{"formula": "CrNbC2", "sg": "P4/mmm, #123", "xc": "PBEsol", "compression modulus [GPa]": 276}
{"formula": "ScNbN2Br2", "sg": "P-6m2", "xc": "MACE-MPA-0 (machine-learned potential)", "compression modulus [GPa]": 61}
{"formula": "Y2PICl2", "sg": "Pmmm, #47", "xc": "PET-MAD-S 1.6 (machine-learned potential)", "compression modulus [GPa]": 53}
{"formula": "HfVO4", "sg": "P21/c, #14", "xc": "MACE-MPA-0 (machine-learned potential)", "compression modulus [GPa]": 217}
{"formula": "diamond cubic silicon", "sg": "Fd-3m, #227", "xc": "PET-MAD-S 1.6 (machine-learned potential)", "compression modulus [GPa]": 87, "measured": "bulk modulus 99 GPa (diamond)"}
{"formula": "zinc metasilicate", "sg": "C2/m, #12", "xc": "MACE-MPA-0+D3(BJ) (machine-learned potential)", "compression modulus [GPa]": 97, "measured": "ZnSiO3 (ilmenite): bulk modulus 216 GPa (K' assumed 4, static compression XRD)"}
{"formula": "GeMo3C3Sn", "sg": "P3m1, #156", "xc": "PET-OMat-S (machine-learned potential)", "compression modulus [GPa]": 116}
{"formula": "Ge2SSe", "sg": "Pmn21, #31", "xc": "rev-vdW-DF2", "compression modulus [GPa]": 29}
{"formula": "cubic dicalcium stannide", "sg": "Fm-3m, #225", "xc": "PET-OMat-S (machine-learned potential)", "compression modulus [GPa]": 31}
{"formula": "Pd2GeSi", "sg": "P21/m", "xc": "SevenNet-0 (machine-learned potential)", "compression modulus [GPa]": 118}
{"formula": "MgRhGe3", "sg": "I4mm, #107", "xc": "PET-OMat-S (machine-learned potential)", "compression modulus [GPa]": 82}
{"formula": "h-scandium nitride", "sg": "P63/mmc, #194", "xc": "PET-MAD-S 1.6 (machine-learned potential)", "compression modulus [GPa]": 155, "measured": "ScN (Fm-3m): bulk modulus 221 GPa (powder, synchrotron XRD in a diamond anvil cell to 53.9 GPa)"}
{"formula": "cubic perovskite CaSnO3", "sg": "Pm-3m", "xc": "LDA", "compression modulus [GPa]": 178, "measured": "CaSnO3 (Pnma): bulk modulus 163 GPa"}
{"formula": "dinickel silicide", "sg": "Fm-3m, #225", "case": "same cell size and shape as Pd2Si", "xc": "MACE-MPA-0 (machine-learned potential)", "compression modulus [GPa]": 49, "measured": "Ni2Si (Pbnm, Pnma): bulk modulus 147 GPa (third-order Birch-Murnaghan fit to 75 GPa, X-ray diffraction)"}
{"formula": "GeZrO4", "sg": "Cmmm, #65", "xc": "PBEsol", "compression modulus [GPa]": 218, "measured": "GeZrO4 (I41/a): bulk modulus 238 GPa"}
{"formula": "ZrGeSi2O8", "sg": "C2/m", "xc": "SevenNet-0 (machine-learned potential)", "compression modulus [GPa]": 229}
{"formula": "CdZn3Sn2O8", "sg": "Imm2, #44", "xc": "MACE-MPA-0 (machine-learned potential)", "compression modulus [GPa]": 135}
{"formula": "Li6SnWS8", "sg": "P-42m, #111", "xc": "PBE", "compression modulus [GPa]": 9}
{"formula": "InGaAlN3", "sg": "P3m1", "xc": "PET-OMat-S (machine-learned potential)", "compression modulus [GPa]": 153}
{"formula": "LaYAl2O6", "sg": "P-3m1", "xc": "MACE-MPA-0 (machine-learned potential)", "compression modulus [GPa]": 148}
{"formula": "tantalum", "sg": "Im-3m, #229", "xc": "PBE", "compression modulus [GPa]": 195, "measured": "bulk modulus 191 GPa (bcc)"}
{"formula": "Cu2GaBiSe4", "sg": "I-4, #82", "xc": "PET-OMat-S (machine-learned potential)", "compression modulus [GPa]": 53}
{"formula": "InAlO3", "sg": "R3m, #160", "xc": "SevenNet-l3i5+D3(BJ) (machine-learned potential)", "compression modulus [GPa]": 185}
{"formula": "hcp copper", "xc": "EAM (force field)", "compression modulus [GPa]": 143, "measured": "Cu (fcc, Fm-3m): bulk modulus 140 GPa"}